Measurements on unstrained Hg3SO6 (P31) find a volume of 14.37 Å³/atom (diffraction). With r2SCAN+D3(BJ), we obtain for schuetteite (Hg$_3$SO$_6$) in P3$_1$21 (+2.4% biaxial strain in the (0001) plane) a V/N of 14.8 Å3/atom.

With GGA-PBEsol, we obtain for MgBeO$_2$ in P3m1 (+0.5% uniaxial strain along [1-100]) a V/N of 9.4 Å3/atom.

With Tersoff (force field), we obtain for 10H-SiC in P3m1 (+1.2% uniaxial strain along [1-100]) an E$_{strained}$ − E$_{unstrained}$ of 2.070 meV per atom and a stress along the uniaxial loading direction (positive for tension) of 5.338 GPa.

With r²SCAN, we obtain for GaB$_2$N$_2$Sb in Cm (at 4 GPa) a mean density of states in a window of roughly ±0.2 eV centred on E$_F$ of 0.302 states/eV per atom.